First-principles data

Calculations on matlockite (PbFCl) (space group P4/nmm) (+3% biaxial strain in the (001) plane) with DFT-PBE yield a volume per atom of 21.5 Å3/atom. In the lab, unstrained PbFCl (P4/nmm) shows a volume of 20.32 Å³/atom (diffraction).

Calculations on Zn4S3Se (space group P3m1) (+1.5% biaxial strain in the (0001) plane) with DFT-PBEsol yield a calculated minimum direct band gap of 1.550 eV.

With DFT-PBEsol, we obtain for Ca2BiNbO6 (space group Pmm2) an a-axis length of 3.869 Å, a b of 7.773 Å, a lattice parameter c of 5.449 Å, a ρ of 4.844 g/cm3 and an average nearest-neighbour interatomic distance of 2.042 Å.

Calculations on In2GaSb3 (space group Pm) (+3% uniaxial strain along [001]) with PET-OMat-S (machine-learned potential) yield a volume per atom of 34.9 Å3/atom.

With DFT-PBEsol, we obtain for antiperovskite Sc3SnC (on the lattice of Sc3AlC) a polycrystalline Poisson's ratio ν (Hill average) of 0.187, a polycrystalline longitudinal sound velocity of 6.865 km s⁻¹, an aggregate shear-wave velocity V_S of 4.259 km s⁻¹ and a Θ_D (elastic) of 534.7 K.

Calculations on FeV2O6 (space group C2/m) with DFT-PBEsol yield a mean density of states in a window of roughly ±0.2 eV centred on E_F of 0.479 states/eV per atom, a spin polarization ratio near the Fermi energy of -99.97 % and a maximum local spin moment of 3.294 μB.

Calculations on zinc-blende ZnTe (+0.75% biaxial strain in the (001) plane) with DFT-PBE yield a ρ of 5.388 g/cm3, an average nearest-neighbour interatomic distance of 2.683 Å, a minimum first-shell coordination distance d_min of Te of 2.683 Å, a longest Te bond length in the first coordination shell of 2.683 Å and a strain along the (001) plane normal of -0.798 %. Experiment gives unstrained ZnTe (cubic, F-43m) a density of 5.636 g/cm³ (single crystal, 298 K).

Calculations on VMoSSeTe2 (space group P3m1) with PBE+D3(BJ) yield a mean density of states in a window of roughly ±0.4 eV centred on E_F of 0.346 states/eV per atom, a spin polarization ratio near the Fermi energy of -23.49 % and a maximum local spin moment of 0.698 μB.

Calculations on fluorite-type LuH2 (space group Fm-3m) (+0.5% biaxial strain in the (111) plane) with CHGNet 0.3.0 (machine-learned potential) yield a lowest zone-center optical phonon frequency (negative if imaginary) of 479.1 cm^-1.

Calculations on Hf2ZrSnO8 (space group C2/m) with MACE-MPA-0 (machine-learned potential) (remark: without LO-TO splitting) yield a highest Γ-point phonon frequency of 642 cm^-1.

Calculations on InBN2 (space group R3m) (at 1 GPa) with CHGNet 0.3.0 (machine-learned potential) yield a volume per atom of 10.3 Å3/atom.

With RPBE, we obtain for RbLiSn2Cl6 (space group P4/mmm) (at 3 GPa) a hole eff. mass (directional harmonic avg.) of 0.101 m_0.

Calculations on w-BN (space group P63mc) (+0.5% uniaxial strain along [0001]) with GW (G₀W₀@PBE) yield a calculated minimum direct band gap of 10.23 eV. Measurements on BN (hexagonal (layered), P63/mmc) find a smallest direct gap of 6.42 eV (film, 300 K, photocurrent excitation spectroscopy).

Calculations on Sc2GaN3 (space group P-6m2) (P3m1 order with 33% unlike pairs) with DFT-PBE yield a formation energy per atom of -1.22 eV atom⁻¹.

With PW91, we obtain for A15 Mo3Si (space group Pm-3n) a polycrystalline longitudinal sound velocity of 6.897 km s⁻¹, an aggregate shear-wave velocity V_S of 3.787 km s⁻¹ and a Θ_D (elastic) of 510.6 K. Experiment gives Mo3Si (Pm-3n) a Debye temperature of 450 K.

With DFT-PBE, we obtain for CuBr (space group P63mc) (on the lattice of CuCl) an average nearest-neighbour interatomic distance of 2.340 Å and a ⟨d⟩ from the Br site to its 4 NNs of 2.351 Å.

With PBE+D4, we obtain for Li2CS3 (space group C2/m) a hole eff. mass (directional harmonic avg.) of 0.992 m_0.

Calculations on Ga4AlAs5 (space group I-4m2) with DFT (LDA) yield a calculated VBM–CBM gap of 0.70 eV. In experiments on Al0.2Ga0.8As (alloy, F-43m), the band gap is 1.7 eV (film, host layers of quantum well solar cell).

Calculations on CePbAl2O6 (space group R32) (-3.6% biaxial strain in the (0001) plane) with DFT-PBE yield a strain along the (0001) plane normal of 2.024 %.

Calculations on TaNbCN (space group Pmm2) with SevenNet-0 (machine-learned potential) (remark: without LO-TO splitting) yield a highest Γ-point phonon frequency of 588 cm^-1.

With DFT-PBEsol, we obtain for wurtzite InAs (space group P63mc) (+1% biaxial strain in the (0001) plane) an a-axis length of 4.339 Å, a lattice parameter c of 7.020 Å, a ρ of 5.506 g/cm3, an average nearest-neighbour interatomic distance of 2.646 Å, a minimum first-shell coordination distance d_min of As of 2.646 Å and a longest As bond length in the first coordination shell of 2.650 Å. Experimentally, unstrained InAs (wurtzite, P63mc) has a = 4.274 Å. Experimentally, unstrained InAs (zincblende, F-43m) has a density of 5.667 g/cm³.

With rev-vdW-DF2, we obtain for NiP2GeSe6 (space group C2) a ρ of 4.785 g/cm3, an average nearest-neighbour interatomic distance of 2.325 Å, an a-axis length of 6.348 Å, a b of 11.03 Å, a lattice parameter c of 6.911 Å and an angle between the a and c axes of the conventional cell of 107.0 degrees.

Calculations on PbAl7 (space group P4/mmm) with PET-OMat-S (machine-learned potential) yield a volume per atom of 18.9 Å3/atom.

With DFT-PBE, we obtain for ZrTi2N3 (space group Immm) (+0.5% biaxial strain in the (010) plane) a longest Zr bond length in the first coordination shell of 2.250 Å and a strain along the (010) plane normal of -0.218 %.